Formula; Space group; Case; experiment; Theory; Result
monoclinic Zn6SSeTe4; Cm; -; -; evGW0@PBEsol; computed minimum direct energy gap 2.121 eV
orthorhombic Cu2HgSiO4; Pmn2_1; -2.25% uniaxial strain parallel to [010]; -; HSE06; computed minimum direct energy gap 0.246 eV
rhombohedral Cu3TaS3Te; R3m; +1% uniaxial strain parallel to [1-100]; -; B3LYP; computed minimum direct energy gap 3.517 eV
InSbSSe2; P3m1; -0.5% uniaxial strain along [11-20]; -; HSE06+D3(BJ); "computed minimum direct energy gap 0.903 eV; harmonic mean of the directional hole effective masses 0.512 m_0; median of the energy distribution of optical transitions 3.699 eV"
trigonal LuCuP2Se6; P-31c; -; -; HSE06+D3(BJ); computed minimum direct energy gap 2.030 eV
monoclinic GeH3BCl5AsSi; P2_1/m; under 1 GPa; -; evGW@r2SCAN; computed minimum direct energy gap 5.361 eV
hexagonal CuCNS; P6_3mc; +3.38% shear, axes [0001] and [11-20]; CuCNS (rhombohedral beta-CuCNS, R3m): smallest direct gap = 3.84 eV (film, UV-vis absorption); HSE06; "computed minimum direct energy gap 3.558 eV; harmonic mean of the directional hole effective masses 0.760 m_0; E(ε) − E(0) 0.590 meV/atom; shearing stress (τ) 0.305 GPa"
Bi2Sb2Te3S3; Pm; -; -; optB88-vdW; computed minimum direct energy gap 0.254 eV
triclinic C22H12N2O2S; P-1; under 4 GPa; -; HSE06+D3(BJ); computed minimum direct energy gap 1.123 eV
monoclinic C2I4O2Pt2; C2/c; under 2 GPa; -; HSE06+D3; computed minimum direct energy gap 2.559 eV
rutile SnO2; P4_2/mnm; biaxially strained by +3% in the (100) plane, cell otherwise fixed; unstrained SnO2 (P42/mnm): band gap = 3.6 eV (300 K, optical); HSE06; "computed minimum direct energy gap 2.179 eV; average in-plane stress (tensile positive) 13.41 GPa"
zircon-type BiVO4; -; -; -; LAK; computed minimum direct energy gap 3.060 eV
hexagonal RbScS2; P6_3/mmc; -; -; LAK; computed minimum direct energy gap 3.174 eV
monoclinic Hf2Zr2S5Se3; Pm; +3% shear, axes [100] and [010]; -; HSE06+D3(BJ); computed minimum direct energy gap 1.279 eV
KAlTe2; P42/m; -3% biaxial strain in the (001) plane; -; GW (G0W0@r2SCAN); computed minimum direct energy gap 4.035 eV
cubic CsNa2P; Fm-3m; -; -; QSGW; computed minimum direct energy gap 2.552 eV